BiSbTe3, sheet by HSEsol -> electron affinity 4.30 eV
Bi2Te2Se (R3m), sheet, 1L nanosheet by HSE06@PBE (remark: doubtful) -> ionization energy 5.61 eV
PbSiGe2 (R3m), (11-20) face, 8.5 Å thin film by DFT-PBE (remark: doubtful) -> density of states within about 0.2 eV of the Fermi level 0.230 states/eV per atom
Y2GeSiO7 (Cm) by DFT-PBEsol (remark: doubtful) -> lattice constant a 6.912 Å
Ag3O4 (P21/c), neutral Va_Ag (site 2 of 2), supercell size: 28 atoms by DFT-PBEsol -> density of states within about 0.4 eV of the Fermi level 0.334 states/eV per atom
Pt2GeSi (P21/m), (010) surface, 3.7 Å film by DFT (LDA) -> work function 5.04 eV
GaAl3B2As4P2 (Cm) by PET-OMat-S (machine-learned potential) -> shear modulus (Hill average) 50.42 GPa, Young's modulus (Hill average) 126.4 GPa, highest zone-centre vibration of the computed cell 628.1 cm⁻¹, energy of mixing from GaAl3B2P6 and GaAl3B2As6 in the Cm structure 7.075 meV/atom, Poisson's ratio (Hill average) 0.254, Vickers hardness (empirical estimate) 7.614 GPa
PbSnSTe (R3m) by DFT-PBE -> calculated smallest direct gap 0.294 eV
WReO6 (Pmma), Cl substituting for O (site 5 of 5), 1 in 24 by DFT-r2SCAN (remark: doubtful: it includes the strain energy of another functional's geometry) -> substitution energy 1.71 eV
Cs2AgInClF5 (I4mm) by HSE06@PBE -> calculated band gap 3.71 eV
CuAl2O4 (Fd-3m) by WC (remark: doubtful: it includes the strain energy of another functional's geometry) -> formation energy -2.30 eV/atom; vs measured: formation enthalpy -1824 kJ/mol (powder, DSC of the reaction with CO)
TiW2HfSi4 (Pmm2) by rSCAN -> density of states within about 0.4 eV of the Fermi level 0.444 states/eV per atom
ZrN (P63/mmc), (10-10) face, 11.0 Å thin film by DFT-r2SCAN -> work function 3.61 eV; vs measured: ZrN (Fm-3m): work function 3.9 eV
AlB3N4 (Pm) by rev-vdW-DF2 -> lattice constant a 4.471 Å, lattice constant b 2.631 Å, lattice constant c 5.221 Å
SnGeSi2O8 (Immm) by DFT-r2SCAN -> volume 9.2 Å³/atom
ferroelectric orthorhombic HfO2, (100) face, 5.3 Å thin film by HSE03 (remark: doubtful: the cells may differ in a second way, such as a distortion that only some of them made, so their differences needn't come from the stated change) -> calculated smallest direct gap 5.290 eV; vs measured: bulk HfO2 (monoclinic, P21/c): smallest direct gap 5.61 eV (powder, 300 K, diffuse reflectance)
HfTiO4 (P21/m), (010) face, 3.6 Å thin film by WC (remark: doubtful: it includes the strain energy of another functional's geometry) -> surface energy 0.61 J/m2
Sn4As3P (Pm-3m), neutral As_Sn (next to 6 As), vs. pure elements, 32 atoms/cell by DFT-r2SCAN (remark: doubtful) -> formation energy 0.44 eV
VReSe2S2, sheet by DFT-PBE (remark: doubtful) -> electron affinity 4.29 eV
In4Ga2P3As3 (Cm) by MACE-MPA-0 (machine-learned potential) -> volume 26.1 Å³/atom
PtNiCuAl3 (P4mm), neutral Al_Cu, vs. pure elements, 24 atoms/cell by MACE-MPA-0 (machine-learned potential) -> formation energy 1.21 eV
Pb2TiNbO6 (P4/mmm), neutral Va_O (next to 2 Nb), vs. pure elements, 30 atoms/cell by DFT-PBE (remark: doubtful: it includes the strain energy of another functional's geometry) -> formation energy 5.25 eV
Sr3ZrHf2O9 (Cmmm) by PW91 -> mean electron effective mass 0.49 m_e
Hf2VS4Se2 (Cm) by DFT (LDA) -> net magnetic moment 0.12 μB/atom
GeSi2N4 (Cc) by GFN1-xTB (tight binding) -> calculated widest gap near the Fermi level 3.539 eV, calculated gap between filled and empty levels 3.539 eV
Th2SiGe (Pmc21), (010) face, 5.9 Å thin film by DFT-r2SCAN -> surface energy 1.45 J/m2
GaAlAs2 (P3m1), (11-20) surface, 6.0 Å film by DFT-HSE06 -> calculated band gap 1.48 eV
WP2 (Cmc21), (010) face, 22.3 Å thin film by DFT-PBEsol -> density of states within about 0.2 eV of the Fermi level 0.290 states/eV per atom
Al2PAs (P-4m2), Ti_Al (next to 4 P), 1/16 substitution by DFT-r2SCAN -> net spin moment of the cell 1 μB, largest spin moment on one atom 0.749 μB
MoB (I41/amd), (110) face, 6.6 Å thin film by DFT-PBEsol -> density of states within about 0.4 eV of the Fermi level 0.502 states/eV per atom
Ge3Sn3N8 (Pm) by DFT-PBEsol (remark: doubtful) -> formation energy 0.09 eV/atom
MgCoO2 (Pmn21) by PBE+U (remark: not the ground state) -> largest spin moment on one atom 2.721 μB